First-principles data

When LiMnO₂ in No. 70 ((001) in-plane biaxial strain of -1.5%) is calculated with SevenNet-0 (machine-learned potential), the strain energy is 2.822 meV/atom and the avg. in-plane stress (+ = tension) is -3.207 GPa. When rhombohedral V₂O₃ is calculated with revTPSS, the highest spin moment of any atom is 1.057 Bohr magnetons. In the lab, V2O3 (R-3c) shows an ordered moment of 1.2 μB (for V). We ran r²SCAN+rVV10 on HoOs₂Sn₂ in No. 139 and found that its DOS near E_F (about ±0.2 eV) is 1.261 states/eV per atom, its spin polarization near the Fermi level is -39.96 % and its highest spin moment of any atom is 3.772 Bohr magnetons. We ran LDA on ordered Sc₀.₅Al₀.₅BN₂ in No. 1 (P1-ordered, unlike-pair fraction 56%) (remark: doubtful: it includes the strain energy of another functional's geometry) and found that its energy per atom referenced to the Pm atomic arrangement is -201.5 meV/atom. When B₂NP in No. 187 (under an applied pressure of 1.5 GPa) is calculated with rSCAN, the effective mass of electrons is 0.12 mₑ. We ran SevenNet-0 (machine-learned potential) on α-cristobalite SiO₂ (under uniaxial strain of -1.5% in the [001] direction, other dimensions fixed) and found that its lowest zone-centre optic mode frequency (negative when imaginary) is 41.29 cm^-1. When PbSn₉ in No. 5 (under an applied pressure of 4 GPa) is calculated with PET-OMat-S (machine-learned potential), the atomic volume is 26.8 Å³/atom. When NbMoS₄ in No. 187 (uniaxially strained by -0.5% along [112̄0]) is calculated with LDA, the DOS near E_F (about ±0.2 eV) is 0.431 states/eV per atom. When AgCuAl in No. 107 (under an applied pressure of 16 GPa) is calculated with PBE+rVV10L, the DOS near E_F (about ±0.2 eV) is 0.210 states/eV per atom and the Fermi velocity averaged over the Fermi surface is 11.11 10⁵ m/s. We ran GGA-PBEsol on KAg2PS4 in I-42m and found that its total (electronic + ionic) dielectric constant is 10.5. When Ga2AlP2As in P3m1 is calculated with r²SCAN, the mass density is 3.967 g/cm3, the mean nearest-neighbour distance is 2.380 angstrom, the cell parameter a is 3.912 angstrom, the unit cell dimension c is 9.578 angstrom and the average distance from the Ga site to its 4 nearest neighbors is 2.403 angstrom. We ran rSCAN on body-centered cubic Mo ((001) in-plane biaxial strain of +1.6%) and found that its computed band gap is 0.00 eV. Experimentally, unstrained Mo (Im-3m) has a band gap of 0 eV (a metal, no gap). When NaSnClBr₂ in No. 123 is calculated with LDA, the computed smallest direct gap is 0.409 eV. We ran PBE+U on Eu₂NdPd₂ in No. 148 (remark: 4f levels left out) and found that its computed E_g sampled on the k-grid (possibly larger than the full-zone gap, set to 0 when less than 0.1 eV) is 0.00 eV. We ran r²SCAN on Mg₂ZnO₃ in No. 156 (P3m1-ordered, unlike-pair fraction 33%) and found that its total energy minus that of the P3m1 configuration in which 17% of pairs are unlike is -2.046 meV/atom. We ran GGA-PBEsol on beta-Y₂Si₂O₇ in No. 12 ((100) in-plane biaxial strain of -0.75%) and found that its strain energy is 0.988 meV/atom and its avg. in-plane stress (+ = tension) is -1.398 GPa. When Hf5SiN8 in R-3m (at 5 GPa) is calculated with MACE-MPA-0 (machine-learned potential), the atomic volume is 12.1 Å³/atom. We ran LDA on WS₂ in No. 194 ((0001) in-plane biaxial strain of -2.4%) and found that its strain energy is 20.57 meV/atom and its avg. in-plane stress (+ = tension) is -8.265 GPa. When GeF₂ in No. 19 ((100) in-plane biaxial strain of -3%) is calculated with rev-vdW-DF2, the harmonic average of the effective mass of holes over crystal directions is 2.211 mₑ, the strain energy is 2.404 meV/atom and the avg. in-plane stress (+ = tension) is -0.710 GPa. We ran vdW-DF on HfTaC₂ in No. 115 ((100) biaxial strain, ε_∥ = +2%, ε_⊥ = 0) and found that its DOS near E_F (about ±0.2 eV) is 0.362 states/eV per atom, its Fermi velocity averaged over the Fermi surface is 5.534 10⁵ m/s, its strain energy is 15.80 meV/atom and its avg. in-plane stress (+ = tension) is 7.862 GPa. We ran GGA-PBE on CoPt3Ge2Si2 in P4mm and found that its computed band gap is 0.00 eV. We ran GGA-PBE on Bi₂ScTiO₆ in No. 87 and found that its mass density is 7.845 g/cm3, its mean nearest-neighbour distance is 2.103 angstrom, its cell parameter a is 5.603 angstrom, its unit cell dimension c is 8.182 angstrom and its average distance from the Bi site to its 8 nearest neighbors is 2.652 angstrom. When ZrMoN₂ in No. 12 ((001) in-plane biaxial strain of +1.6%) is calculated with PET-MAD-S 1.6 (machine-learned potential), the strain energy is 6.626 meV/atom and the avg. in-plane stress (+ = tension) is 5.717 GPa. When MoTeSe in No. 156 is calculated with rev-vdW-DF2, the heat of formation is -0.27 eV atom⁻¹. When BiSbSe₃ in No. 62 (under uniaxial strain of -3% in the [010] direction, other dimensions fixed) is calculated with HSE06@PBE, the computed smallest direct gap is 1.202 eV. We ran PBE+D3(BJ) on ordered AlP₀.₄As₀.₆ in No. 160 and found that its lowest zone-centre optic mode frequency (negative when imaginary) is 54.94 cm^-1. We ran GGA-PBE on Lu4Co3Al16 in P4/mmm and found that its highest spin moment of any atom is 0.000 Bohr magnetons. We ran PET-OMat-S (machine-learned potential) on HfZrN2 in C2/m (remark: without LO-TO splitting) and found that its top zone-centre optical mode is 498 cm^-1. We ran revPBE+SOC on TaWMo2P4 in Pmm2 (+1.6% biaxial strain in the (001) plane, other dimensions held) and found that its DOS near E_F (about ±0.2 eV) is 0.394 states/eV per atom. We ran SCAN on ordered Sn₀.₅Si₀.₅ in No. 24 and found that its computed band gap is 0.34 eV. We ran HSE06@PBE on ordered CdS₀.₅Te₀.₅ in No. 8 and found that its computed band gap is 0.84 eV. When Sr₃NbTi₂O₉ in No. 123 is calculated with GGA-PBEsol, the computed band gap is 0.00 eV.